First-principles data

Sr3Al2Si2 (space group Immm)
functional: r²SCAN
intraband plasma energy at the r2SCAN level: 2.34 eV
r2SCAN resistivity of a square wire of width 8 nm at 300 K: 49.2 uOhm cm
phonon-limited resistivity at 77 K from the Ziman formula (r2SCAN): 7.94 uOhm cm
phonon-limited (1/ρ)(dρ/dT) at T = 300 K from r2SCAN: 0.37 % per K
Drude relaxation time at 300 K (r2SCAN): 15.9 fs
electrical resistivity anisotropy ratio (max/min): 16.55

Ti11Li4B6O12 (space group P31m, No. 157)
functional: r²SCAN
volume: 9 Å3/atom

ZnNa2SbCl (space group P63/mmc, No. 194)
functional: a learned potential, on a structure that the potential relaxed and DFT didn't
mean atomic volume of the structure optimised with a machine-learned potential and not with DFT: 24.97 Å3/atom
ΔEf with both energy and relaxation from an ML potential instead of DFT: -1.038 eV/atom
machine-learned force field energy above the hull of competing phases (MLFF-optimised geometry, not optimised by DFT): 65 meV atom⁻¹

BiAuNa2 (space group Cmcm, No. 63), temperature: 600, carriers: electrons, doping: 19
functional: derived from strained cells' stresses (r2SCAN+rVV10)
longitudinal sound velocity: 2.5 km/s

BaBe4As3 (space group P4/mmm)
functional: r²SCAN
volume: 17 Å3/atom

CdBa2TeO6 (space group Fm-3m, No. 225)
functional: G0W0 from r2SCAN
smallest direct quasiparticle gap from G0W0 on top of r2SCAN: 3.35 eV
energy of the minimum direct gap above Eg in r²SCAN-based G₀W₀: 0.00 eV
lab value: CdBa2TeO6 (I4/m): band gap 3.3 eV (powder, diffuse reflectance)

SnSc (space group I41/amd, No. 141)
functional: r²SCAN
photon-energy span of the hyperbolic band: 0.00 eV
metric chroma (C*): 4
color coordinate L*: 74
a* (CIE 1976 L*a*b*): 0.00
yellowness (b*): 4
minimum plasma frequency over polarization directions: 1.82 eV

Be2SbN3 (space group Cmc21)
functional: HSE06
volume: 10 Å3/atom

trigonal BaSi2 (space group P-3m1, No. 164)
functional: r2SCAN+rVV10
net spin moment: 0.0 μ_B/atom

RhMnLa2O6 (space group C2/m, No. 12)
functional: HSE06
theoretical direct gap Eg^dir: 1.60 eV

FeSrP (space group P4/nmm, No. 129)
functional: r2SCAN+rVV10
volume: 23 Å3/atom

Ti2HfSe3S3 (space group R3, No. 146)
functional: r2SCAN+D4
density ρ: 5.08 g cm⁻³
energy relative to competing phases: 21 meV atom⁻¹

Cu4Mg5Na2 (space group I4/mmm, No. 139)
functional: r²SCAN
net spin moment: 0.0 μ_B/atom

CuGePS (space group Pnma, No. 62)
functional: a learned potential, which relaxed it where DFT didn't
relaxed volume (MLIP only): 18.56 Å3/atom
ΔEf (MLIP-only relaxation): -0.229 eV/atom
energy above the convex hull after relaxation with a machine-learned potential alone: 63 meV atom⁻¹

InLiSi2O6 (space group C2/c, No. 15)
functional: r²SCAN
electron effective mass: 0.48 m_e

Na2K2Se3S3 (space group P1, No. 1)
functional: r2SCAN+rVV10
volume: 25 Å3/atom